FeCr₃Mo₂ in R-3m, #166, at 12 GPa / r2SCAN / volume 12.1 Å³/atom
CdAg₂SiSe₃Te in Cm, #8, +3% biaxial strain in the (100) plane / PBEsol / volume 27.1 Å³/atom
iron carbodiimide in R-3m, #166 / PBEsol / volume 9.6 Å³/atom [observed: FeCN2 (P63/mmc): volume = 10.87 Å³/atom (293 K, diffraction)]
HfSe₂Br₂ in C2/m, #12 / r²SCAN+D3(BJ)-ATM / volume 27.5 Å³/atom
ordered TiMo₀.₅W₀.₅Ge₂Si₂ in C222, #21 / PBEsol / volume 14.3 Å³/atom
Pd₃Ca₂Si in R-3m, #166, -1% biaxial strain in the (11-20) plane / PBEsol / volume 17.5 Å³/atom
3R-silver indium oxide / PBEsol+D3(BJ) / volume 14.6 Å³/atom [observed: volume = 14.63 Å³/atom (diffraction)]
Sc₃SiN in P4/mbm, #127 / r2SCAN / volume 16.3 Å³/atom
AlMo₅ in Cmmm, #65 / r²SCAN-L / volume 15.6 Å³/atom
WVTi₂N₂ in P4mm, #99 / PBEsol / volume 11.9 Å³/atom
BeZnTeS in Cm / PBEsol / volume 20.3 Å³/atom
AgCNS in R3m, #160 / LDA / volume 20.4 Å³/atom [observed: AgCNS (C2/c): volume = 17.71 Å³/atom (diffraction)]